Ga2CuAsTe2 in I-4m2, no. 119
functional: Boltzmann equation in the hybrid HSE06
wave-like tunneling fraction of κL at 300 K from the Boltzmann transport equation with HSE06: 0.54 %
highest-to-lowest directional ratio of lattice thermal conductivity κl at 300 K obtained by solving the BTE with HSE06: 1.83
lattice thermal conductivity along the least conductive direction at 300 K (BTE, HSE06): 7.54 W m⁻¹ K⁻¹
mean frequency-normalised phonon linewidth at 300 K from HSE06 Boltzmann transport: 0.76 %
directionally averaged HSE06 κL at 300 K: 11.72 W m⁻¹ K⁻¹

Mg2TeS in I-42d, no. 122
functional: r²SCAN+rVV10
ρ: 3.16 g/cm^3
E_compound − E_competing phases: 55 meV atom⁻¹
cohesive energy: 3.61 eV/atom

Ba2Cu7(AsO4)6 in P-1, temperature: 300, grain: 50, mass of: Ba, mass: 300.0
functional: Boltzmann equation in r²SCAN+U, with Ba's mass set to 300
remark: without scattering by spins
r2SCAN+U Boltzmann-transport lattice thermal conductivity κ_lat at 300 K, averaged over x, y and z, with the mass of one element artificially changed: 1.72 W m⁻¹ K⁻¹
lattice thermal conductivity along the most conductive direction at 300 K from the Boltzmann transport equation (r2SCAN+U, atomic mass of one element changed): 1.97 W m⁻¹ K⁻¹
minimum over directions of the lattice thermal conductivity κl at 300 K from r2SCAN+U Boltzmann transport with mass substitution on one element: 1.46 W m⁻¹ K⁻¹
lattice thermal conductivity anisotropy ratio κ_max/κ_min at 300 K (BTE, r2SCAN+U, one element's mass changed): 1.35
average κL without isotope scattering at 300 K (r2SCAN+U BTE, one element's mass changed): 1.73 W m⁻¹ K⁻¹
a-axis lattice thermal conductivity at 300 K (BTE, r2SCAN+U, atomic mass of one element modified): 1.91 W m⁻¹ K⁻¹

orthorhombic ZnSiN2
functional: hybrid DFT (HSE06)
remark: without LO-TO splitting
highest optical phonon frequency at Γ: 959 1/cm

Sn6Mn6Tm in P6/mmm, no. 191
functional: DFT (r2SCAN)
compression modulus: 65 GPa

ScCuS2 in P3m1, no. 156
functional: DFT (r2SCAN)
atomic volume: 18 Å³ per atom
experiment: volume = 18.40 Å³/atom (diffraction)

Be2TeSe in I-42d
functional: r²SCAN+rVV10
magnetization M: 0.0 μ_B/atom

Ga9Dy3Li2 in Immm, no. 71
functional: Meep, on r²SCAN
wire-grid polarizer extinction ratio at 193 nm: 11.5 dB
wire-grid transmission for the passed polarisation at 193 nm: 29 %

Pd2BaSbAs in I4/mmm, no. 139
functional: DFT (r2SCAN)
ρ: 7.88 g/cm^3
E_compound − E_competing phases: 1 meV atom⁻¹
cohesive energy: 3.99 eV/atom
D(EF): 0.39 per eV per atom

AlInPd2 in P4/mmm, no. 123, (0 0 1) slab
functional: DFT (r2SCAN)
workfunction: 3.8 eV

ZnTi2N MAX phase
functional: phonons alone in PBEsol, at 300 K
electron mean free path at 300 K: 5.15 nm

CsCuO in Cmcm
functional: DFT (r2SCAN)
ρ: 4.51 g/cm^3
E_compound − E_competing phases: -56 meV atom⁻¹
cohesive energy: 3.54 eV/atom

NiB in Cmcm, no. 63
functional: DFT (r2SCAN)
ρ: 7.31 g/cm^3
E_compound − E_competing phases: 2 meV atom⁻¹
cohesive energy: 5.67 eV/atom
D(EF): 0.26 per eV per atom
experiment: density = 7.13 g/cm³ (CrB type)

orthorhombic MgSiN2 in Pna21
functional: Slack's formula on r²SCAN's elastic constants
lattice thermal conductivity estimated with the Slack equation at 300 K: 24.81 W m⁻¹ K⁻¹
experiment: thermal conductivity = 23 W/(m K) (polycrystal, 300 K)

Co4Tc3Ge in I4/mmm, no. 139, (1 0 1) slab
functional: DFT (r2SCAN)
workfunction: 4.5 eV

SnZn2SiSb4 in I-4, no. 82
functional: Boltzmann equation in r²SCAN
anisotropy factor κ_lat(max)/κ_lat(min) at T = 300 K from the BTE with the r2SCAN meta-GGA: 1.14
κ_lat along the lowest-conductivity axis (T = 300 K, BTE, r²SCAN): 11.29 W m⁻¹ K⁻¹
average frequency-normalised phonon broadening at 300 K at the r2SCAN level: 0.7 %
BTE-calculated mean phonon thermal conductivity κph at 300 K using the r²SCAN functional: 12.36 W m⁻¹ K⁻¹